| Crystal | Space group | Case | Functional | Remark | Result | experiment |
|---|---|---|---|---|---|---|
| Cd3Te2Se | Cmc2_1, no. 36 | neutral Cd vacancy (VCd), cadmium chemical potential at its upper limit | r2SCAN+rVV10 | - | defect formation energy 2.87 eV | - |
| Cu2Sr4O7 | P2_1/c, no. 14 | - | r2SCAN, of the electrons alone, at long wavelengths | - | optical refractive index 2.576; Δn 0.311 | - |
| MnSrLi3N3 | R-3, no. 148 | - | r2SCAN meta-GGA | - | cell volume per atom 11.6 A^3/atom | volume = 11.82 Å³/atom (diffraction) |
| alpha-magnesium sesquicarbide | - | Cd interstitial (Cd_i) | the study of a defect (r2SCAN, against HSE06's band edges) | - | ΔH_f of the defect at E_F = E_VBM + E_g/2 in its most favorable growth limit 3.87 eV; ΔE_f of the interstitial (E_F at mid-gap, μ of the pure element) 3.57 eV | - |
| Li3Mg5GeSb3 | R3m | - | G₀W₀@r2SCAN (with r2SCAN's spin-orbit coupling added) | - | theoretical G0W0+SOC direct band gap 1.86 eV; theoretical difference between the direct and fundamental band gaps (G0W0+SOC) 0.50 eV | - |
| Ag2LaRbSb2 | P-3m1, no. 164 | - | r2SCAN+rVV10 | - | theoretical smallest valence-to-conduction band separation at the same k-point 0.88 eV | - |
| Zr5K4O12 | P-3m1, no. 164 | - | QSGW with the vertex | - | E_g (QSGW with vertex corrections) 6.29 eV; minimum direct band gap from QSGW with vertex corrections 6.29 eV | - |
| AgAsO3 | R-3 | - | r2SCAN+rVV10 | - | cell volume per atom 11.8 A^3/atom | AgAsO3 (Pca21): volume = 13.57 Å³/atom (diffraction) |
| chalcopyrite CuGaTe2 | I-42d | - | r2SCANh | - | theoretical smallest valence-to-conduction band separation at the same k-point 1.33 eV; theoretical E_gap with SO coupling 1.13 eV; ρ_calc 5.92 g cm⁻³; E_compound − E_competing phases -60 meV atom⁻¹ | band gap = 1.23 eV (chalcopyrite), band gap = 1.18 eV (chalcopyrite), density = 5.99 g/cm³ (chalcopyrite) |
| TcNi2 | Immm | (001) surface, no spin | r2SCAN meta-GGA | - | electron work function 5.10 eV | - |
| MnZnSi2O6 | C2/c, no. 15 | neutral O vacancy (VO), oxygen chemical potential at its upper limit | r2SCAN+U | - | defect formation energy 5.43 eV | - |
| AlTi6C4 | Pmma, no. 51 | - | r2SCAN meta-GGA | - | B_0 178 GPa | - |
| Sn3O4 (tritin tetroxide) | P2_1/c, no. 14 | - | HSE06 hybrid DFT | - | cell volume per atom 16.9 A^3/atom | - |
| LiMgPdSb | F-43m | - | r2SCAN meta-GGA | - | formation energy -0.50 eV atom⁻¹ | - |
| cadmium metagermanate ilmenite | R-3, no. 148 | - | HSE06 hybrid DFT | - | theoretical band-gap energy 3.38 eV | - |
| Hf5ScN5 | C2/m, no. 12 | Al in dilute solid solution | r2SCAN meta-GGA | - | aluminum heat of solution 1.92 eV; heat of solution of aluminum at its solubility limit 2.60 eV; lattice volume change per dissolved aluminum atom -5.0 Å3 | - |
| GaSbO4 (gallium antimonate) | Cmmm, no. 65 | - | DFT-LDA | - | cell volume per atom 10.6 A^3/atom | - |
| SnSc2O5 | C2/c, no. 15 | (310) surface | band alignment (HSE06, as a correction to r2SCAN) | about 0.4 eV less on a face of like energy | HSE06 limiting barrier height from InP at the most stable surface 1.85 eV | - |
| ZnAuZr | P6_3/mmc, no. 194 | - | r2SCAN meta-GGA | - | theoretical band-gap energy 0.00 eV | - |
| Li3Sb17S27 | P1, no. 1 | - | r2SCAN+rVV10 | - | ρ_calc 4.29 g cm⁻³; E_compound − E_competing phases 19 meV atom⁻¹; energy of cohesion 3.30 eV atom⁻¹ | - |
| CaV2O6 (calcium metavanadate) | C2/m, no. 12 | (20-1) surface | r2SCAN meta-GGA | on (20−1), nearest to O | dissociation barrier of adsorbed H2 (r2SCAN) 1.96 eV; dissociative adsorption barrier of gas-phase H2 (r2SCAN) 1.839 eV; E_FS(H2 dissociation, adjacent fragments, r²SCAN) 0.44 eV; H2 dissociation TS energy (r2SCAN) 1.84 eV | - |
| Y4N3 | R-3m | - | r2SCAN meta-GGA | - | cell volume per atom 17.4 A^3/atom | - |
| BaTi2O5 (barium dititanate) | C2, no. 5 | (110) surface | r2SCAN meta-GGA | - | γ_surf 0.87 J/m² | - |
| TaHfC2 | R-3m, no. 166 | - | r2SCAN meta-GGA | - | rigidity modulus 220 GPa; E-modulus 528 GPa | TaHfC2 (alloy, Fm-3m): Young's modulus = 549 GPa (95.7% dense) |